At the MN15-L level, Zr2CrTi2Mn (Cmcm) shows a calculated energy gap of 0.00 eV.
According to PBEsol, orthorhombic Mg2CdS2Te (Cmc21, orthorhombic) (+4.5% biaxial strain parallel to (001)) has a calculated energy gap of 1.71 eV.
According to MS1, RuIrO4 (Pmn21) (-1.2% biaxial strain in the (001) plane) has a calculated energy gap of 0.00 eV.
At the HSE06 level, CsScS2 (P63/mmc) (at 0.5 GPa) shows a calculated energy gap of 2.67 eV.
According to PBEsol+DMFT, TiAl2 (Cmmm) (+6.75% shear strain between [001] and [010]) has a calculated energy gap of 0.00 eV.
At the r2SCAN level, monoclinic MgHg2S3 (Cm, monoclinic) (ordered variant in Cm) shows a calculated energy gap of 0.82 eV.
At the HSE06@PBE level, hexagonal WSSe (P-6m2, hexagonal) (P-6m2 ordering, 0% unlike pairs) shows a calculated energy gap of 1.21 eV. When WSSe (P3m1) is measured, the optical gap is 1.9 eV (film, 1 layer, 0 K, photoluminescence).
At the HSE12s level, BaCeGe2 (Cmcm) shows a calculated energy gap of 0.00 eV.
According to HSE06+D3(BJ), triclinic C4N5Se3 (P-1, triclinic) (+2% biaxial strain parallel to (001)) has a calculated energy gap of 0.00 eV.
According to WC, Ti3Si4C7 (R3m) (at 4.5 GPa) has a calculated energy gap of 0.83 eV.
According to DSH, monoclinic benzene (C6H6) (P21/c, monoclinic) (at 1 GPa) has a calculated energy gap of 6.79 eV.
At the AM05 level, tetragonal BaZrO3 (I4/mcm, tetragonal) shows a calculated energy gap of 3.26 eV. Measurements on BaZrO3 (cubic perovskite, Pm-3m) find a band gap of 5.3 eV.
At the M05 level, Al3B2P3As2 (R3m) shows a calculated energy gap of 2.05 eV.
According to r²SCAN50, 84R-SiC has a calculated energy gap of 5.44 eV. Experimentally, SiC (hexagonal, P63mc) has a band gap of 3.0 eV (293 K).
According to HSE06, wurtsalt ZnZrN2 has a calculated energy gap of 3.24 eV.
According to HSE06, monoclinic YCd4 (P21/m, monoclinic) (keeping the YGa4 lattice) has a calculated energy gap of 0.00 eV.
At the mBEEF level, triclinic BaSc2Te4O12 (P-1, triclinic) ([100] axis strained uniaxially by -1.2%) shows a calculated energy gap of 3.94 eV.
According to HSE06, rhombohedral Cd5Hg2Te7 (R3m, rhombohedral) has a calculated energy gap of 0.88 eV.
According to HSE06+D3(BJ), monoclinic C6H20Cl2N2O10 (C2/c, monoclinic) (at 3 GPa) has a calculated energy gap of 7.97 eV.
At the HSE12s+SOC level, hexagonal LuIrAl (P-62m, hexagonal) shows a calculated energy gap of 0.00 eV.
At the PBEsol level, PtNi7 (Cmmm) shows a calculated energy gap of 0.00 eV.
At the HSE06 level, Sc6CuAuAl4 (I4/mmm) shows a calculated energy gap of 0.00 eV.
At the PBEsol level, rhombohedral Sr2TaZrO6 (R-3, rhombohedral) (keeping the Ca2TaZrO6 lattice) shows a calculated energy gap of 0.00 eV.
At the PBEsol level, orthorhombic Ti3Ir2Cu2Al (Pmm2, orthorhombic) shows a calculated energy gap of 0.00 eV.
At the PBEsol level, hexagonal YRu3AlSn (P-6m2, hexagonal) shows a calculated energy gap of 0.00 eV.
At the OFR2 level, orthorhombic Co4PtFe (Pmm2, orthorhombic) shows a calculated energy gap of 0.00 eV.
According to vdW-DF2, orthorhombic Ba2MnS3 (Pnma, orthorhombic) (remark: not the ground state) has a calculated energy gap of 0.60 eV.
At the HSE06 level, tetragonal Zr2MnHg (P4/mmm, tetragonal) (at 7.5 GPa) shows a calculated energy gap of 0.00 eV.
At the r2SCAN level, LaCu2BiO2Te2 (Cm) shows a calculated energy gap of 0.60 eV.
At the mTASK level, In6TaVO8 (Pmm2) shows a calculated energy gap of 2.31 eV.
According to PBEsol, tetragonal Zr4RhGa (P4/mcc, tetragonal) has a calculated energy gap of 0.00 eV.
At the HSE06 level, orthorhombic Y6Rh2Al5ZnGe4 (Amm2, orthorhombic) shows a calculated energy gap of 0.00 eV.